DFT results

Crystal, Space group, System, Functional, Remark, Result, experiment
Ti2Mo3Si4(0 1 0), "P2_1/c, no. 14", 13.2 Å slab, HSE, doubtful: it includes the strain energy of another functional's geometry, surface energy 2.28 J/m², -
ordered InP0.5As0.5(0 1 0), "Pmc2_1, no. 26", 21.9 Å slab, optB86b-vdW, -, ionization energy 5.00 eV, -
Yb3InC, Pm-3m, -, HSE, -, density of states within about 0.4 eV of the Fermi level 1.233 states/eV per atom, -
Ta4CoSi(1 0 1), "P4/mcc, no. 124", 3.9 Å slab, HSE, -, work function 4.25 eV, -
MnNi3Ga2(11-20), "P-3m1, no. 164", 8.1 Å slab, GGA-PBEsol, -, density of states within about 0.2 eV of the Fermi level 0.618 states/eV per atom; spin polarisation near the Fermi level -23.79 %; largest spin moment on one atom 3.708 μB, -
ordered Pb2SnSe0.5Te2.5, "P3m1, no. 156", "In_Sn (next to 3 Se and 3 Te), 1 out of 6", r²SCAN, "doubtful: the moment doesn't fit the electron count, so bands are partly filled on this k-mesh", net spin moment of the cell 0.778 μB; largest spin moment on one atom 0.165 μB, -
HfV2MoO6, "R3, no. 146", -, SevenNet-0 (machine-learned potential), doubtful: it relaxed to a cell whose proportions differ from the given one's by over 8%, bulk modulus 133 GPa, -
Pt2Pd2Ni5, C2/m, "(100) surface, 5.2 Å film", HSE, -, magnetic moment 0.75 μB per atom, -
MgRh6SiAs3, "P-6m2, no. 187", "Cd_Mg, dopant: Cd, 16.7%", HSE, -, density of states within about 0.4 eV of the Fermi level 0.318 states/eV per atom, -
La4YGa5, "P4/mmm, no. 123", -, GGA-PBEsol, -, density of states within about 0.2 eV of the Fermi level 0.584 states/eV per atom, -
Sc2ZrN3(11-20), "P-3m1, no. 164", 9.5 Å slab, PET-MAD-S 1.6 (machine-learned potential), -, surface energy 2.98 J/m², -
Cs2BaSn2S4(0 1 0), "C2/m, no. 12", 4.1 Å slab, HSE, -, ionization energy 4.29 eV, -
ScAu4(0 0 1), "I4/m, no. 87", 4.0 Å slab, HSE03, -, density of states within about 0.2 eV of the Fermi level 0.467 states/eV per atom, -
Ba2HfZrF12, C222, -, r²SCAN, doubtful, hole mass (harmonic mean over directions) 1.881 m_e, -
CuAl5(1 0 1), "P4/mmm, no. 123", 5.4 Å slab, GGA-PBEsol, -, surface energy 1.19 J/m², -
MgTaRuIr(1 1 0), "F-43m, no. 216", 11.0 Å slab, DFT-LDA, -, work function 4.35 eV, -
Ca3ZnAl3Sn2, P-62m, "(10-10) surface, 18.8 Å film", DFT-LDA, -, work function 3.26 eV, -
alpha-plumbous oxide, "P4/nmm, no. 129", -, DFT-LDA, -, calculated widest gap near the Fermi level 1.127 eV; calculated gap between filled and empty levels 1.127 eV, "band gap = 1.94 eV (an indirect gap, at 300 K, by optical absorption, on a single crystal)"
Pd3Au2Al, "C2/m, no. 12", "neutral v_Au (site 3 of 3), calculated in a cell of 36 atoms", r²SCAN, -, mean outward shift of the defect site's first shell of neighbours -0.038 Å; largest shift of a host atom 0.088 Å, -
NbNi7, P-6m2, -, HSE, -, density of states within about 0.4 eV of the Fermi level 0.702 states/eV per atom, -
GaAl5N3P3, "P3m1, no. 156", -, r²SCAN, -, calculated gap between filled and empty levels 0.000 eV, -
Rb2AgAuH6, I4/mmm, -, MS-PBEl, doubtful: it includes the strain energy of another functional's geometry, formation energy -0.11 eV per atom, -
MgAgBi, "P4/nmm, no. 129", "Se_Bi, 1 out of 8", SevenNet-l3i5 (machine-learned potential), -, substitution energy -1.31 eV, -
RhCo(1 1 0), "I4_1/amd, no. 141", 5.1 Å slab, PBEsol+DMFT, -, largest lasting moment of a d shell in the paramagnet 1.558 μB; largest instantaneous moment of a d shell 1.900 μB; mass enhancement of the quasiparticles 3.202, -